formula; space group; system; functional; remark; highest zone-center phonon [cm⁻¹]; experiment
MgBePb₂P₄; I4̄; -; DFT (PBEsol); without LO-TO splitting; 558; -
ordered Ga₀.₂₅In₀.₇₅As; P3̄m1; +4.5% shear strain between [1-100] and [0001]; r2SCAN meta-GGA; without LO-TO splitting; 164; -
PbCd₃Se₂S₂; C2; +1.5% shear strain between [001] and [010]; DFT (PBEsol); without LO-TO splitting; 285; -
NiSbO2; C2221; +3% uniaxial strain along [100]; MACE-MPA-0 (machine-learned potential); "doubtful: it relaxed to a cell whose proportions differ from the given one's by over 8%; without LO-TO splitting"; 514; -
Fe₂PtPd; P4/mmm; +0.8% biaxial strain in the (001) plane; HSE06 hybrid DFT; without LO-TO splitting; 235; -
Au₂ZnSiS₄; Pmn2₁; -3.6% biaxial strain in the (001) plane, other dimensions held; PET-OMAD-S+D3(BJ) (machine-learned potential); without LO-TO splitting; 567; -
nickel monosilicide; Pmmn; -; HSE06 hybrid DFT; without LO-TO splitting; 419; NiSi (Pnma): highest zone-centre phonon 398 cm⁻¹ (film, Raman scattering at room temperature)
VTaCSe₂; P3m1; +1.5% biaxial strain in the (11-20) plane, other dimensions held; rVV10; without LO-TO splitting; 551; -
CaH₄O₂BrCl; Cm; on the lattice of SrH4O2BrCl; r2SCAN meta-GGA; without LO-TO splitting; 3676; -
ordered Zn₀.₅Cd₀.₅I₂; P222₁; -; DFT (PBEsol); without LO-TO splitting; 189; -
Sr₂CuInO₃S; P4/nmm; -0.8% biaxial strain in the (001) plane; HSE06 hybrid DFT; without LO-TO splitting; 672; -
fluorite-type CoSi2; Fm-3m; +6.75% shear strain between [110] and [001]; HSE03; without LO-TO splitting; 364; -
V₄Rh₄Ga₂BiSb; I4̄; on the lattice of Nb4Rh4Ga2BiSb; DFT (PBEsol); without LO-TO splitting; 241; -
BaZnTe2O7; Ama2; -2% biaxial strain in the (001) plane; DFT (PBEsol); without LO-TO splitting; 780; -
molybdenum triboride; R3̄m; +1.6% biaxial strain in the (0001) plane; DFT (PBEsol); without LO-TO splitting; 908; -
ordered Mg₀.₅Hg₀.₅Se; R3̄m; -; SG4; without LO-TO splitting; 251; -
Ca₂IrZn₆; P3̄m1; -; DFT (PBEsol); without LO-TO splitting; 228; -
Cu₃In; Pm3̄m; on the lattice of Ag3In; HSE06 hybrid DFT; without LO-TO splitting; 91; -
Rb₂LiYI₆; Fm3̄m; -; N12; without LO-TO splitting; 184; -
ordered In₀.₅Al₀.₅N; P3m1; +0.8% uniaxial strain along [1-100]; DFT (PBEsol); without LO-TO splitting; 704; -
La₅Ag; P4/mmm; +3% biaxial strain in the (110) plane; DFT (PBEsol); without LO-TO splitting; 104; -
ordered K₀.₅Rb₁.₅PtH₂; P4̄m2; -; r2SCAN meta-GGA; without LO-TO splitting; 2013; -
HfVTi2S8; P3m1; -; rVV10; without LO-TO splitting; 361; -
ordered GaAs₀.₂₅Sb₀.₇₅; Pmm2; -; PET-OMat-S (machine-learned potential); without LO-TO splitting; 231; -
Sc2AsSe; Pmmn; -; DFT (PBEsol); without LO-TO splitting; 274; -
WMoGe2Si2; Amm2; -; PET-OMat-S (machine-learned potential); without LO-TO splitting; 352; -
InGa2AlAs4; Pmm2; +0.8% biaxial strain in the (001) plane; DFT (PBEsol); without LO-TO splitting; 359; -
AgZn₂GaSe₄; I4̄2m; -; DFT (PBEsol); without LO-TO splitting; 247; -
Ba3HfZrTiO9; P3m1; -; HSE06 hybrid DFT; without LO-TO splitting; 799; -
BaB₂PbO₆; R3̄; -; r2SCAN meta-GGA; without LO-TO splitting; 1213; -
Rb4AlGa3Si2Ge2; Imm2; +1.6% uniaxial strain along [001]; r2SCAN meta-GGA; without LO-TO splitting; 429; -
CsLiCdS₂; P3m1; -; DFT (PBEsol); without LO-TO splitting; 324; -